First-principles data

Calculations on Ta₂WC₃ (space group Immm) with DFT-r2SCAN yield a bulk modulus B of 352 GPa.

Calculations on LiTa4Os5 (space group C2/m) with DFT-r2SCAN yield a shear modulus μ of 145 GPa and a modulus of elasticity of 373 GPa.

Calculations on Ba₄AgPd₂O₆Br₂ (space group I4/mmm) with r²SCAN+rVV10 yield a V/N of 19 Å^3/atom.

Calculations on BeSiN₂ (space group Pca2₁) with r²SCAN, averaged at 300 K, over all directions yield an avg. m_h* of 1.94 m₀.

With DFT-r2SCAN, we obtain for tetragonal Mn₂Sb (space group P4/nmm) a V/N of 19 Å^3/atom. Experimentally, it has a volume of 18.17 Å³/atom (diffraction).

Calculations on VCoNi₂ (space group Cmcm) with DFT-r2SCAN yield a formation enthalpy of -0.2 eV atom⁻¹.

With DFT-r2SCAN, we obtain for Li₂ZnMo₂O₈ (space group R3) a shear modulus μ of 13 GPa and a modulus of elasticity of 32 GPa.

Calculations on silicon on the phosphorus site in BPH (space group P3m1) with a hydrogen-like model (on r²SCAN+rVV10's band mass) (remark: a hydrogen-like estimate) yield an E_A − E_V of the dopant of 0.25 eV and a min(E_T − E_V, E_C − E_T) for the deepest defect level of 0.25 eV.

Calculations on a (011)-oriented La₁₅MoO₁₆Se₄S₈ surface (space group Pmm2) with DFT-r2SCAN yield a specific surface energy of 0.8 J/m2.

Calculations on Mg₅TeSe₃S (space group Cm) with HSE06+D3 yield a net magnetization of 0.0 μB per atom.

Calculations on hydrogen in an interstitial position in Sr₄Bi₂O (space group I4/mmm) with r²SCAN, against HSE06's band edges yield a depth of the donor charge transition level from the CBM of 1.08 eV, an acceptor ionisation energy (E_A − E_V) of 0.36 eV, a min(E_T − E_V, E_C − E_T) for the deepest defect level of 0.36 eV and a formation energy of H_i⁺ at the VBM of 1.05 eV.

Calculations on Pb₁₂O₁₇ (space group P2/m) with DFT-PBEsol yield a V/N of 17 Å^3/atom.

Calculations on Pd₆Ge₂Bi (space group Pnma) with r²SCAN+rVV10 yield a bulk modulus B of 144 GPa.

Calculations on spinel CdIn₂Se₄ (space group Fd3̄m) with DFT-r2SCAN yield a bulk modulus B of 60 GPa.

With DFT-r2SCAN, we obtain for Zr₅O₄N₄ (space group F4̄3m) an E_b (hydrogenic donor) of 11.0 meV, a hydrogenic donor radius of 20.3 Å and a static dielectric constant for point-charge screening of 32.0.

Calculations on a (111)-oriented In₃SbSe₃ surface (space group Pnma) with r²SCAN+rVV10 yield a specific surface energy of 0.6 J/m2.

Calculations on IrSi₂ (space group Cmce) with DFT-r2SCAN yield a calculated density of 9.36 g/cm³, an E_compound − E_competing phases of 73 meV/atom, a cohesion energy of 6.01 eV atom⁻¹ and a total density of states (TDOS) at E_F of 0.16 per eV per atom.

With HSEsol, we obtain for SiC (space group P6₃) a theoretical band gap of 3.2 eV. In the lab, SiC (α, P63mc) shows a band gap of 3.0 eV (300 K, indirect).

Calculations on LiLa₄Au₂As₈ (space group P1) with DFT-r2SCAN yield a formation enthalpy of -1.1 eV atom⁻¹.

With RPA, on RPBE's structures, we obtain for a (011)-oriented Pt₂GeSi surface (space group P2₁/m) (sites: 2) a H adsorption energy (RPA) of -0.73 eV, a CO adsorption energy E_ads calculated within the random-phase approximation (RPA) of -0.19 eV and an adsorption energy difference (H minus CO) in the random phase approximation of -0.54 eV.

Calculations on Be₅O₄Te (space group C222₁) with DFT-r2SCAN yield a calculated density of 3.67 g/cm³, an E_compound − E_competing phases of 244 meV/atom, a cohesion energy of 5.49 eV atom⁻¹ and a total density of states (TDOS) at E_F of 0.06 per eV per atom.

Calculations on BiHgF8 (space group P-1) with HSE06+D3 yield a theoretical band gap of 2.7 eV.

Calculations on Mg₄InSbTe₄ (space group Imm2) (carriers: holes) with HSE06 with spin-orbit coupling where it matters, averaged at 300 K, over all directions yield an average effective mass of holes with the HSE06 hybrid functional of 0.52 m₀.

Calculations on a (211)-oriented Sc₂B₃C surface (space group Pmma) with DFT-r2SCAN yield a specific surface energy of 2.4 J/m2.